a tetragonal CrN2Ti(110) slab in P4/mmm (film 4.2 angstroms in thickness) was studied in DFT-PBE (remark: doubtful: it includes the strain energy of another functional's geometry), where its surface energy equals 1.17 J m-2. When Au (Fm-3m) is measured, the work function is 5.22 eV ((100) face). The (100) surface of Au in I4/mmm (8.5 Å film) was studied in RPBE, where its WF equals 4.75 eV. a cubic CoNbPb(110) slab in F-43m (film 8.5 angstroms in thickness) was studied in DFT-PBE, where its WF equals 4.16 eV. monoclinic AlBP2 in Cm was studied in DFT-PBE, where its average distance between B and its 4 nearest neighbours equals 2.023 Å and its average distance between Al and its 4 nearest neighbours equals 2.361 Å. Within DFT-PBE, Cd substituting for In in a sheet of InGaSeTe (11.1% Cd) is found to have a theoretical width of the largest electronic gap close to E_F of 0.452 eV and a theoretical energy of the lowest unoccupied state relative to the highest occupied state of 0.000 eV. Neutral interstitial nitrogen in orthorhombic B8OsRu3 in Amm2 (36-atom supercell, referenced to the pure elements) was studied in PET-OMat-S (machine-learned potential), where its formation enthalpy equals 3.07 eV. A neutral vacancy on the sulfur sublattice (site 2 of 2) in orthorhombic ordered Zn0.5Hg0.5S0.75Se0.25 in Pmm2 (32-atom supercell) was studied in DFT (LDA), where its theoretical width of the largest electronic gap close to E_F equals 0.898 eV and its theoretical energy of the lowest unoccupied state relative to the highest occupied state equals 0.898 eV. In the lab, HfO2 (phase not stated) shows a band gap of 5.6 eV. Within HSE06@PBE, tetragonal HfO2 is found to have a theoretical width of the largest electronic gap close to E_F of 6.474 eV and a theoretical energy of the lowest unoccupied state relative to the highest occupied state of 6.474 eV.